{"compound": "ZB InP", "system": "+1.5% biaxial strain in the (001) plane", "method": "DFT (PBEsol)", "hole mass (harmonic mean over directions) [m_e]": 0.087, "energy relative to the unstrained cell [meV/atom]": 3.026, "mean in-plane stress, positive in tension [GPa]": 1.269, "experiment": "unstrained InP (F-43m): hole mass 0.4 m_e (averaged)"}
{"compound": "B1 BaS", "system": "+2.4% biaxial strain in the (001) plane, other dimensions held", "method": "DFT (PBEsol)", "lowest optical phonon at the zone centre (negative if imaginary) [cm⁻¹]": 118.6}
{"compound": "zinc-blende CdSe", "system": "at 1 GPa", "method": "LDA+SOC", "volume [Å³ per atom]": 26.9, "experiment": "CdSe (P63mc) at ambient pressure: volume 28.05 Å³/atom (diffraction)"}
{"compound": "ZrS", "space_group": "P4/nmm", "system": "+2.25% shear strain between [100] and [001]", "method": "PET-OMat-S (machine-learned potential)", "energy relative to the unstrained cell [meV/atom]": 0.291, "shear stress [GPa]": 0.148}
{"compound": "HfTaC2", "space_group": "P4/mmm", "system": "1 + 1 superlattice", "method": "r2SCAN meta-GGA", "resistivity from phonons at 300 K (in the basal plane) [μΩ cm]": 20.36, "resistivity from phonons at 300 K (along c) [μΩ cm]": 14.90, "electron-phonon coupling constant λ": 0.676, "electrons' mean free path at 300 K [nm]": 5.988}
{"compound": "SrSi", "space_group": "Cmcm", "method": "DFT (PBE)", "volume [Å³ per atom]": 27.9, "experiment": "volume 27.64 Å³/atom (diffraction)"}
{"compound": "wurtzite AlN", "space_group": "P63mc", "system": "-0.75% biaxial strain in the (0001) plane", "method": "MEAM (force field)", "volume [Å³ per atom]": 10.4, "experiment": "unstrained AlN (P63mc): volume 10.43 Å³/atom (diffraction)"}
{"compound": "ordered W0.5Mo0.5N", "space_group": "P-6m2", "system": "on the lattice of TiMoN2", "method": "DFT-LDA", "density of states within about 0.2 eV of the Fermi level [states/eV per atom]": 0.474, "mean Fermi velocity [10⁵ m/s]": 6.657}